Simulation summary

Formula, Symmetry, Functional, Bulk modulus B0 [GPa], lab value
NbFeGe, P4/nmm, r2SCAN, 180, -
Co3Cu2H3, I4/mmm, r2SCAN, 161, -
Ag₂MgSiTe₄, I4̄, r²SCAN+rVV10, 46, -
In4Ga3P3Se6, F222, r²SCAN+rVV10, 50, -
TaVS₆, P1̄, r2SCAN, 33, -
SrRu₂O₆, P3̄1m, r2SCAN, 104, -
Na2Ca6Mg3MnIr4O24, P-1, r2SCAN, 149, -
Li2NiMn3O8, P4332, r²SCAN+U, 138, -
Be₃ScN₃, P6₃/mmc, r2SCAN, 215, -
CaCrMoO4, Pmmn, r²SCAN+U, 125, -
MgZn₂GaN₃, P6₃mc, r2SCAN, 151, -
Co8Ge, I4/mmm, PBEsol, 228, -
zinc orthophosphate (Zn₃(PO₄)₂), P2₁/c, r2SCAN, 92, -
HoPtAu, P-62m, r2SCAN, 131, -
Rh₃PtIn₂Sb₂, Pm, r²SCAN+rVV10, 123, -
double perovskite La₂FeIrO₆, -, r²SCAN+U, 188, -
NaScGaZr₂N₅, R3m, r2SCAN, 154, -
L10 iron palladium, P4/mmm, r2SCAN, 179, -
Ir(OH)₃, P2₁2₁2₁, r2SCAN, 105, -
V2SiO4, Fddd, r²SCAN+U, 145, -
LiMnPtSn, F4̄3m, r2SCAN, 111, -
Ca₂PbSnPo₃Te, Pmmm, r²SCAN+rVV10, 41, -
arsenic tritelluride (As₂Te₃), R3c, r²SCAN+D4, 14, "As2Te3 (C2/m): bulk modulus = 24 GPa (powder, high-pressure X-ray diffraction)"
carbon dioxide (CO₂), Pa3̄, r2SCAN, 8, bulk modulus = 8 GPa (from measured speeds of sound)